Calculated properties

Formula; Symmetry; Case; Theory; Remark; Result; expt.
Cu2Ni2AgAuIn4; Cm; -; HSE; -; ΔE_f -0.14 eV per atom; -
La2CuPS5; Ima2; -; HSE; -; "mass density 4.712 g/cm^3; average nearest-neighbor distance 2.332 angstrom; a-axis length 13.00 angstrom; lattice parameter b 7.507 angstrom; unit-cell edge length c 7.696 angstrom; average distance from the P site to its 4 nearest neighbors 2.397 angstrom"; -
Mo2SnS6; P-3m1; at the lattice parameters of Hf2SnS6; mBEEF; -; net magnetization 0.09 μB/atom; -
Cd4SSe3; Pm; +1.6% isotropic strain within the (001) plane; PET-OMat-S (machine-learned potential); -; average volume per atom 29.4 Å³/atom; -
SrYCuSe3; Cmcm; -; vdW-DF-cx; -; electron effective mass m* 0.64 m₀; -
Cd5S3SeTe; R3m; -; GGA-PBEsol; -; ΔE_f -0.55 eV per atom; -
InGaSeTe; P3m1; -1% isotropic strain within the (0001) plane; rVV10; without LO-TO splitting; maximum zone-center phonon frequency (no LO-TO splitting) 240 1/cm; -
BaSr3H4As4; Imm2; -; rev-vdW-DF2; -; reciprocal of the direction-averaged inverse hole effective mass 0.511 m₀; -
Y2MoO2; I4/mmm; -; WC; "not the ground state; doubtful"; spin polarization ratio near the Fermi energy -59.30 %; -
CdHg3STe3; Amm2; +1.6% biaxial strain in the (001) plane; GAM; without LO-TO splitting; maximum zone-center phonon frequency (no LO-TO splitting) 175 1/cm; -
YTi2Ge2; I4/mmm; -; GGA-PBEsol; -; ΔE_f -0.74 eV per atom; -
HfGeAs; P4/nmm; -; MS0; -; ΔE_f -0.69 eV per atom; -
CaMgIn; P4/nmm; at 2 GPa; DFT-LDA; -; average volume per atom 25.1 Å³/atom; -
Lu2ZrN2; R-3m; -; rVV10; without LO-TO splitting; maximum zone-center phonon frequency (no LO-TO splitting) 454 1/cm; -
Pb3ZnS2Se2; R3m; on the lattice of Pb3CdS2Se2; r²SCAN; -; calculated electronic band gap 0.99 eV; -
Co4Pt; I4/m; -; optB88-vdW; -; "near-Fermi-level density of states (DOS, window half-width ≈ 0.4 eV) 1.225 states/eV per atom; spin polarization ratio near the Fermi energy -57.70 %; largest atomic spin magnetic moment 1.661 μB"; -
V3Cr; P4/mmm; -; SevenNet-l3i5 (machine-learned potential); -; average volume per atom 12.9 Å³/atom; -
LiO; P4_2/mnm; P = 12 GPa; GGA-PBEsol; -; "lowest zone-center optical phonon frequency (negative if imaginary) -108.1 1/cm; mean electronic dielectric constant ε_∞ 2.839; n_avg (long-wavelength limit, mean over directions) 1.685; extraordinary minus ordinary refractive index -0.173"; -
ZrNb2Pd3Zn6; Imm2; -; GGA-PBEsol; -; lowest zone-center optical phonon frequency (negative if imaginary) 36.92 1/cm; -
NbIrCo2; P4/mmm; -0.8% isotropic strain within the (110) plane; GGA-PBEsol; -; "near-Fermi-level density of states (DOS, window half-width ≈ 0.2 eV) 0.811 states/eV per atom; Fermi-surface average of v_F 3.248 10⁵ m/s; Drude plasma energy ħω_p averaged over directions 4.790 eV; mean ρ_0 × λ over crystal directions 9.328 10⁻¹⁶ Ω m²; strain energy E_s 3.025 meV/atom; average in-plane normal stress (+ tensile, − compressive) -4.752 GPa"; -
Pd7Zn; I4/mmm; -; GGA-PBEsol; -; "elastic stiffness coefficient c33 236.9 GPa; elastic stiffness coefficient c44 84.18 GPa; Poisson's ratio (Hill) 0.369; aggregate compressional wave velocity V_P 4.804 km s⁻¹; polycrystalline shear wave velocity 2.190 km s⁻¹; θ_D from elastic constants 302.4 K"; -
chalcopyrite AgGaS2; I-42d; -; GGA-PBEsol; -; average volume per atom 20.9 Å³/atom; volume 21.30 Å³/atom (diffraction)
KRb3Cl4F4; Amm2; -; r²SCAN+rVV10; -; electron effective mass m* 1.70 m₀; -
FrRbAg2Te2; P-3m1; sheared by +2.25% between the [11-20] and [1-100] axes; r²SCAN+SOC; -; "strain energy E_s 0.994 meV/atom; shearing stress (τ) 0.384 GPa"; -
orthorhombic Cu2GeSe3; -; +1% isotropic strain within the (001) plane; r²SCAN; -; "a-axis length 4.027 angstrom; lattice parameter b 11.84 angstrom; unit-cell edge length c 5.469 angstrom; mass density 5.561 g/cm^3; average nearest-neighbor distance 2.393 angstrom; minimum first-shell coordination distance d_min of Ge 2.383 angstrom"; "Cu2GeSe3 (Imm2): a = 5.589, c = 5.485 Å (298 K, on the paper's own axes); unstrained Cu2GeSe3 (Imm2): density 5.57 g/cm³"
CoMn8; I4/mmm; at the lattice parameters of CoNi8; HISS; -; net magnetization 3.60 μB/atom; -
TaAsO5; P4/nmm; ε_[110] = -1.2%, uniaxial; PET-OMAD-S (machine-learned potential); -; average volume per atom 12.9 Å³/atom; -
Ba3Mn2S6; I4/mmm; -; HSE; -; "near-Fermi-level density of states (DOS, window half-width ≈ 0.4 eV) 0.261 states/eV per atom; spin polarization ratio near the Fermi energy 64.67 %; largest atomic spin magnetic moment 4.091 μB"; -
GaPd2Cu; Fm-3m; -; GGA-PBEsol; -; calculated electronic band gap 0.00 eV; -
TaIrPtAl; R3m; -; r²SCAN; doubtful: it relaxed to a cell whose proportions differ from the given one's by over 8%; average volume per atom 15.7 Å³/atom; -
InAl3N4; P3m1; P = 4 GPa; HSE03; -; calculated E_g^dir 2.404 eV; -
CdPbF6; R-3; at the lattice parameters of ZnPbF6; GGA-PBEsol; -; calculated E_g^dir 2.414 eV; -